{"formula": "zinc-blende ZnS", "sg": "F-43m", "case": "ε_biax = -1.5% in the (001) plane", "xc": "LDA", "CBM effective mass [m0]": 0.17, "measured": "unstrained ZnS (F-43m): electron mass = 0.2 m_e (infrared cyclotron resonance in pulsed fields)"}
{"formula": "NaYSe2", "sg": "R-3m", "case": "-2.4% biaxial strain in the (0001) plane, other dimensions held", "xc": "HSE06@PBE", "theoretical E_g^dir [eV]": 3.588}
{"formula": "wurtzite boron monophosphide", "case": "ε_biax = -1% in the (0001) plane", "xc": "PBE", "elastic strain energy [meV atom⁻¹]": 3.524, "average of the two in-plane principal stresses (tension taken as positive) [GPa]": -4.772}
{"formula": "TaHfC2", "sg": "P4/nmm", "xc": "PET-OMAD-S (machine-learned potential)", "C44 [GPa]": 129.3, "Poisson's ratio (Hill)": 0.239, "longitudinal sound velocity v_l (polycrystalline) [km s⁻¹]": 5.969, "polycrystalline transverse sound velocity [km s⁻¹]": 3.497, "Debye temperature derived from elastic moduli [K]": 511.1}